## GeSi2N4 [R3m], +3.6% biaxial strain in the (11-20) plane, other dimensions held
DFT-LDA results
calculated bandgap energy: 2.13 eV

## Li2TaNbO6 [R-3], +3.6% biaxial strain in the (0001) plane, other dimensions held
GGA-PBE results
strain energy per atom: 23.24 meV/atom
average in-plane stress (tensile positive): 8.972 GPa

## La<sub>2</sub>FeAlO<sub>6</sub> [R-3, rhombohedral], +3% biaxial (0001) strain at constant perpendicular cell length
GGA-PBEsol results
remark: doubtful
net magnetic moment μ: 0.25 Bohr magnetons per atom

## AlAsO<sub>4</sub> [P3<sub>1</sub>21, trigonal], under biaxial strain of +3% in the (0001) plane
GGA-PBEsol results
electron effective mass m*: 0.51 m0

## Nb<sub>3</sub>MoN<sub>4</sub> [Pm-3m, cubic]
WC results
remark: doubtful
electronic DOS in a window of about ±0.2 eV centered on the Fermi energy: 0.524 states/eV per atom

## ZrSi<sub>5</sub>C<sub>6</sub> [P3m1, trigonal]
PET-OMat-S (machine-learned potential) results
remark: without LO-TO splitting
maximum zone-center phonon frequency (no LO-TO splitting): 876 cm⁻¹

## NaO [P-62m, hexagonal]
GGA-PBEsol results
V/N: 12.3 Å^3/atom
experiment: volume 12.40 Å³/atom (diffraction)

## Fe<sub>3</sub>CoNi<sub>2</sub> [C2/m, monoclinic], ε_[001] = +2%, uniaxial
GGA-PBE results
V/N: 11.4 Å^3/atom

## B2 MgAu [Pm-3m, cubic], pressure: 10 GPa
PW91 results
V/N: 16.4 Å^3/atom
experiment: MgAu (Pm-3m) at ambient pressure: volume 17.31 Å³/atom (diffraction)

## TaWCN [Pmm2, orthorhombic], under biaxial strain of +2% in the (001) plane
GGA-PBEsol results
longest Ta bond length in the first coordination shell: 2.241 Å
out-of-plane strain normal to (001): -1.078 %

## YGaAlN<sub>3</sub> [Cm, monoclinic], uniaxial strain ∥ [100]: +3%, transverse dimensions constant
GGA-PBEsol results
calculated minimum direct band gap: 2.426 eV

## FeCu<sub>3</sub>Cd<sub>10</sub> [P6<sub>3</sub>/mmc, hexagonal]
GGA-PBE results
V/N: 19.3 Å^3/atom

## Mg<sub>5</sub>STe<sub>4</sub> [I4/mmm, tetragonal]
PET-MAD-S 1.6 (machine-learned potential) results
lowest zone-center optical phonon frequency (negative if imaginary): -125.6 cm⁻¹

## SnGeTe2 [Pm]
GGA-PBE results
remark: doubtful: it includes the strain energy of another functional's geometry
total-energy difference E − E(ordered P2/m): -12.05 meV/atom

## corundum-type Ti2O3 [R-3c]
MACE-MPA-0 (machine-learned potential) results
V/N: 10.6 Å^3/atom
experiment: volume 10.44 Å³/atom (diffraction)

## GaBSb<sub>2</sub> [R3m, rhombohedral]
r2SCAN+D3(BJ) results
electronic DOS in a window of about ±0.2 eV centered on the Fermi energy: 0.025 states/eV per atom

## PtNiGe<sub>2</sub> [Pmc2<sub>1</sub>, orthorhombic], ε_[001] = -2%, uniaxial
GGA-PBEsol results
V/N: 14.6 Å^3/atom

## ZrBr2, sheet
DFT-LDA results
calculated bandgap energy: 0.59 eV

## Janus SnSSe, +1% biaxial (0001) strain at constant perpendicular cell length
PBE+D3(BJ) results
average nearest-neighbor distance: 2.655 Å
shortest Sn nearest-neighbour distance: 2.627 Å
longest Sn bond length in the first coordination shell: 2.711 Å

## Pb<sub>2</sub>Hg<sub>2</sub>SeTe<sub>3</sub> [Cm, monoclinic]
GGA-PBE results
ρ<sub>calc</sub>: 7.338 g/cm3
average nearest-neighbor distance: 2.847 Å
lattice constant a: 16.08 Å
b lattice parameter: 4.585 Å
lattice parameter c: 7.944 Å
β angle of the conventional unit cell: 99.33 degrees

## PbCO4 [P4/nbm]
r²SCAN results
remark: doubtful: it includes the strain energy of another functional's geometry
E<sub>form</sub>: -0.84 eV atom⁻¹

## Ba<sub>2</sub>TiSnO<sub>6</sub> [Amm2, orthorhombic], ε_[001] = +1.6%, uniaxial
GGA-PBEsol results
calculated minimum direct band gap: 2.579 eV

## 2H-BaMnO<sub>3</sub> [P6<sub>3</sub>/mmc, hexagonal], under biaxial strain of +1% in the (10-10) plane
GGA-PBEsol results
remark: not the ground state
lattice parameter c: 4.901 Å
ρ<sub>calc</sub>: 5.819 g/cm3
average nearest-neighbor distance: 2.090 Å
shortest Mn nearest-neighbour distance: 1.905 Å
longest Mn bond length in the first coordination shell: 1.906 Å
out-of-plane strain normal to (10-10): -0.535 %
experiment: unstrained BaMnO3 (P63/mmc): a = 5.7, c = 4.816 Å (295 K, powder X-ray diffraction); unstrained BaMnO3 (β, hexagonal, P63/mmc): density 6.11 g/cm³ (X-ray density)

## In<sub>3</sub>P<sub>2</sub>As [P3m1, trigonal]
GGA-PBEsol results
ρ<sub>calc</sub>: 5.067 g/cm3
average nearest-neighbor distance: 2.559 Å
lattice constant a: 4.204 Å
lattice parameter c: 10.30 Å
mean In-site bond distance (CN = 4): 2.575 Å

## GeInSbTe4, freestanding sheet, on the lattice of GeBiSbTe4
r²SCAN results
remark: doubtful
ionisation energy: 5.55 eV

## CsKPtF<sub>6</sub> [F-43m, cubic]
PET-OMAD-S+D3(BJ) (machine-learned potential) results
V/N: 17.4 Å^3/atom

## BaSrPb<sub>2</sub>O<sub>6</sub> [Imm2, orthorhombic]
MACE-MPA-0 (machine-learned potential) results
E<sub>form</sub>: -1.86 eV atom⁻¹

## Sn<sub>2</sub>CO<sub>2</sub>, two-dimensional (2D) nanosheet, in-plane strain: +3%, biaxial
GGA-PBEsol results
remark: doubtful
strain energy per atom: 13.66 meV/atom

## Mo3ReS4Se4 [P3m1], +1% biaxial strain in the (0001) plane
r2SCAN+rVV10 results
remark: doubtful
electronic DOS in a window of about ±0.4 eV centered on the Fermi energy: 0.277 states/eV per atom

## Pd<sub>3</sub>Ni<sub>3</sub>GeSi<sub>2</sub> [P-6, hexagonal], +1.5% biaxial (0001) strain at constant perpendicular cell length
GGA-PBE results
average nearest-neighbor distance: 2.423 Å
shortest Si nearest-neighbour distance: 2.370 Å
longest Si bond length in the first coordination shell: 2.540 Å

## SnCdSSe [Pmm2]
PW91 results
hole conductivity effective mass (directional harmonic mean): 0.714 m0

## Sb<sub>2</sub>Te<sub>3</sub>, two-dimensional (2D) nanosheet
r2SCAN+D3(BJ) results
E<sub>vac</sub> − E<sub>CBM</sub>: 3.98 eV